formula, space group, system, theory, cell volume per atom [Å³/atom], expt.
Ca2CrO3I, #129, -, r2SCAN+rVV10, 16.6, -
SiS2 (silicon disulfide), #227, -, AM05, 38.6, SiS2 (I-42d): volume 21.34 Å³/atom (diffraction)
BaIn, #2, -, PET-OMat-S (machine-learned potential), 39.4, -
NaCu3S2, R-3m, -, PET-OMAD-S (machine-learned potential), 16.1, -
MoWB, P4/mbm, -, HSE06, 12.1, -
SbNiH6, #148, at 3 GPa, GGA-PBEsol, 8.3, -
NaBiTa2O6, #225, -, GGA-PBEsol, 12.8, -
Nb2BiS6, C2/m, -, GGA-PBEsol, 22.7, -
ZrNbSi2Sb2, #99, -, PET-OMAD-S (machine-learned potential), 18.8, -
Ag2ZnSnS3Te, #8, Cm order with 100% unlike pairs, GGA-PBEsol, 24.1, -
GeTiO3, Pm-3m, -, MACE-MPA-0 (machine-learned potential), 11.8, -
Ta4VW5, P4/mmm, -, PET-OMat-S (machine-learned potential), 16.6, -